Calculated properties

formula & symmetry & system & theory & remark & result & measured \\
\hline
Si4GeC3 & P-43m & +1.6% biaxial strain in the (001) plane & PET-MAD-S 1.6 (machine-learned potential) & - & ΔE vs. the undeformed cell 6.068 meV/atom; direction-averaged in-plane stress σ$_{ip}$ (positive for tension) 4.830 GPa & - \\
ZrV$_2$C$_2$ (zirconium vanadium carbide) & #166 & - & DFT (r2SCAN) & - & E$_f$ -0.7 eV atom⁻¹ & - \\
Al-Rh compound AlRh & #141 & - & SCAN & doubtful: it includes the strain energy of another functional's geometry & E$_f$ -0.9 eV atom⁻¹ & AlRh (Pm-3m): formation enthalpy = -212.7 kJ/mol, or -1.102 eV/atom (powder, direct synthesis calorimetry) \\
SiGe$_3$S$_6$Se$_2$ & #1 & - & HSE06+D3(BJ) & - & orientationally averaged effective hole mass (harmonic average) 1.405 mₑ; G$_{VRH}$ 8.41 GPa; Hill Young's modulus E$_H$ 21.87 GPa; Γ-point frequency of the computational cell's topmost phonon branch 567.1 cm⁻¹; alloy formation enthalpy from the Cm parent compounds Si$_2$S$_3$Se and Ge$_2$S$_3$Se 2.330 meV/atom; VRH Poisson's ratio 0.301 & - \\